Computed values

Within DFT (r2SCAN), Si incorporated on the Ga sublattice (site 1 of 3) in Al3Ga3P2As4 (P3m1) (11.1% Si doping) is found to have a computed largest energy gap near the Fermi level of 1.180 eV and a computed highest occupied to lowest unoccupied eigenvalue gap of 0.000 eV.

Within DFT-PBE, Ti incorporated on the vanadium sublattice in vanadium cobalt silicide (VCoSi) (F-43m) (12.5% Ti doping) is found to have a computed largest energy gap near the Fermi level of 0.546 eV and a computed highest occupied to lowest unoccupied eigenvalue gap of 0.000 eV.

Within HSE03, Al incorporated on the Ge sublattice (site 3 of 3) in Ge3Si3N8 (Pm) (8.33% Al doping) is found to have a computed largest energy gap near the Fermi level of 3.884 eV, a computed highest occupied to lowest unoccupied eigenvalue gap of 0.130 eV, a net μ_spin per cell of 1 μ_B and a max. atomic spin moment m_s of 0.338 μ_B.

Within AM05, Ta substituting for Hf (site 1 of 2) in Hf2Si3C5 (Cm) (1 in 6) (remark: doubtful: the moment doesn't fit the electron count, so bands are partly filled on this k-mesh) is found to have a computed largest energy gap near the Fermi level of 0.291 eV and a computed highest occupied to lowest unoccupied eigenvalue gap of 0.000 eV.

A neutral S vacancy in rock salt PbS (calculated in a cell of 32 atoms) was studied in DFT (r2SCAN), where its computed largest energy gap near the Fermi level equals 0.202 eV and its computed highest occupied to lowest unoccupied eigenvalue gap equals 0.000 eV. When undoped PbS (Fm-3m) is measured, the band gap is 0.4 eV (bulk).

Within HSE06@PBE, gallium aluminum oxide (GaAlO3) (Cc) is found to have a computed largest energy gap near the Fermi level of 5.183 eV and a computed highest occupied to lowest unoccupied eigenvalue gap of 5.183 eV. When GaAlO3 (alloy, R-3c) is measured, the band gap is 6.45 eV (film, XPS energy-loss onset).

Br incorporated on the S sublattice in lithium silver niobium sulfide (Li2AgNbS4) (P-42m) (12.5% Br doping) was studied in HSE06@PBE, where its computed largest energy gap near the Fermi level equals 2.045 eV, its computed highest occupied to lowest unoccupied eigenvalue gap equals 1.127 eV, its net μ_spin per cell equals 1 μ_B and its max. atomic spin moment m_s equals 0.433 μ_B.

Sb incorporated on the Si sublattice (site 2 of 3) in 6H-SiC (on 1 of 24 sublattice sites) was studied in hybrid DFT (HSE06), where its computed largest energy gap near the Fermi level equals 2.583 eV and its computed highest occupied to lowest unoccupied eigenvalue gap equals 0.000 eV. In experiments on undoped SiC (6H, P63mc), the band gap is 2.9 eV (298 K).

Within DFT-PBE, Cd incorporated on the Zn sublattice in zinc telluride (ZnTe) (on 1 of 16 sublattice sites) is found to have a computed largest energy gap near the Fermi level of 1.302 eV and a computed highest occupied to lowest unoccupied eigenvalue gap of 1.302 eV. When undoped ZnTe (F-43m) is measured, the band gap is 2.26 eV (298 K).

Bi2GeO5 (Cmc2_1) was studied in hybrid DFT (HSE06), where its computed largest energy gap near the Fermi level equals 3.763 eV and its computed highest occupied to lowest unoccupied eigenvalue gap equals 3.763 eV. In experiments on Bi2GeO5 (orthorhombic, Cmc21), the optical gap is 3.35 eV (powder, nanostructure, from absorption edge near 370 nm, nanosheet microflowers, UV-vis diffuse reflectance).

A neutral H vacancy (site 1 of 2) in LiHS (Pmc2_1) (calculated in a cell of 24 atoms) was studied in DFT (r2SCAN), where its computed largest energy gap near the Fermi level equals 3.202 eV.

P incorporated on the S sublattice in MgCdSSe (Pmm2) (on 1 of 8 sublattice sites) was studied in HSE06@PBE, where its computed largest energy gap near the Fermi level equals 1.190 eV, its computed highest occupied to lowest unoccupied eigenvalue gap equals 0.994 eV, its net μ_spin per cell equals 1 μ_B and its max. atomic spin moment m_s equals 0.220 μ_B.

Within PBEsol+D3(BJ), In2Al3As3Sb2 (Cm) is found to have a computed largest energy gap near the Fermi level of 0.628 eV and a computed highest occupied to lowest unoccupied eigenvalue gap of 0.628 eV.

Within r2SCAN+D3(BJ), a neutral Mg vacancy in beta-MgCl2 (+1% biaxial strain in the (0001) plane, 27-atom supercell) is found to have a computed largest energy gap near the Fermi level of 6.015 eV and a computed highest occupied to lowest unoccupied eigenvalue gap of 0.000 eV. As measured, undoped MgCl2 (R-3m) has a band gap of 9.2 eV.

A two-dimensional crystal of TiAsCl was studied in HSEsol, where its computed largest energy gap near the Fermi level equals 1.314 eV and its computed highest occupied to lowest unoccupied eigenvalue gap equals 1.314 eV.

Within DFT-PBE, Sb incorporated on the Hf sublattice in HfSSe (P3m1) (on 1 of 9 sublattice sites) is found to have a computed largest energy gap near the Fermi level of 0.789 eV and a computed highest occupied to lowest unoccupied eigenvalue gap of 0.000 eV.